Simulation summary

* Pb4TeSe3 (Pm-3m, no. 221): PET-MAD-S 1.6 (machine-learned potential) volume 31.1 Å³/atom
* Al2In2PSbAs2 (C2, no. 5): DFT (PBE) volume 27.1 Å³/atom
* AuLuK2I6 (Fm-3m, no. 225): PET-OMat-S (machine-learned potential) volume 42.9 Å³/atom
* Ge3Sn (R3m, no. 160): DFT (PBEsol) volume 26.0 Å³/atom
* HfLi8O6 (R-3, no. 148), biaxial ε_∥ = +3.6%, (0001) plane: DFT (PBEsol) volume 9.2 Å³/atom
* Na2ZnSnO4 (P1): MACE-MPA-0+D3(BJ) (machine-learned potential) volume 11.6 Å³/atom
* In2Ga2NAs3 (R3m): PET-OMat-S (machine-learned potential) volume 23.1 Å³/atom
* c-Zr3N4 (I-43d): DFT (PBEsol) volume 10.8 Å³/atom; vs expt.: volume = 10.94 Å³/atom (diffraction)
* beta-Zr2N2S, +1.5% uniaxial strain parallel to [1-100]: r2SCAN meta-GGA volume 14.7 Å³/atom; vs expt.: unstrained Zr2N2S (P63/mmc): volume = 14.47 Å³/atom (diffraction)
* Re2CsO6 (Fd-3m, no. 227): MACE-MPA-0 (machine-learned potential) volume 15.4 Å³/atom
* hexagonal diamond Si, biaxial ε_∥ = -0.5%, (10-10) plane: DFT (PBEsol) volume 20.0 Å³/atom; vs expt.: unstrained Si (Fd-3m): volume = 20.02 Å³/atom (298 K, diffraction)
* Sr2SbH (P4/mmm, no. 123): DFT (PBEsol) volume 29.2 Å³/atom